{"formula": "gadolinium disilicate (Gd₂Si₂O₇)", "sg": "C2/m, No. 12", "case": "biaxial ε_∥ = +0.75%, (100) plane", "xc": "GGA-PBEsol", "magnetization M [μ_B/atom]": 1.3}
{"formula": "Mn₂CaAs₂", "sg": "P3̄m1, No. 164", "case": "biaxially strained by +3% in the (0001) plane, cell otherwise fixed", "xc": "LDA", "remark": "not the ground state", "magnetization M [μ_B/atom]": 1.8}
{"formula": "Co2MnNiB2", "sg": "Fmm2", "xc": "r²SCAN", "magnetization M [μ_B/atom]": 1.1}
{"formula": "SnNi₂In", "sg": "P4/mmm, No. 123", "case": "lattice parameters set to PdNi₂Sn values", "xc": "r2SCAN+rVV10", "magnetization M [μ_B/atom]": 0.0}
{"formula": "Co3NiCu2Sn2", "sg": "Fmmm", "xc": "PBEsol+SOC", "magnetization M [μ_B/atom]": 0.2}
{"formula": "GdSbO4", "sg": "P2/c", "xc": "r²SCAN", "magnetization M [μ_B/atom]": 1.2}
{"formula": "wolframite-type nickel(II) molybdate", "sg": "P2/c, No. 13", "case": "biaxial ε_∥ = -1%, (001) plane", "xc": "HSE", "remark": "not the ground state", "magnetization M [μ_B/atom]": 0.3}
{"formula": "Pt₃V", "sg": "Pm3̄m, No. 221", "xc": "SCAN", "magnetization M [μ_B/atom]": 0.4, "experiment": "saturation moment per atom = 0.025 μB (4.2 K, high-field magnetization to 150 kOe)"}
{"formula": "MnSbO₂I", "sg": "P2₁/m, No. 11", "case": "lattice parameters set to CdSbO₂I values", "xc": "r2SCAN0", "magnetization M [μ_B/atom]": 1.0}
{"formula": "MnEuSbF", "sg": "Pmmn, No. 59", "xc": "N12", "magnetization M [μ_B/atom]": 0.0}
{"formula": "Zr3MnO", "sg": "Pm-3m", "case": "-3% uniaxial strain along [110], other dimensions held", "xc": "PBEsol+U", "magnetization M [μ_B/atom]": 0.7}
{"formula": "Ti3Mn2Fe", "sg": "P4/mmm", "xc": "GGA-PBEsol", "magnetization M [μ_B/atom]": 0.2}